DFT results

tetragonal As1 Ba1 F1 Mn1 [#129]; r²SCAN; largest sphere-integrated spin magnetisation: 4.02 μB; vs experiment: ordered moment = 3.65 μB (tetragonal ZrCuSiAs-type, for Mn, 4 K, neutron powder diffraction)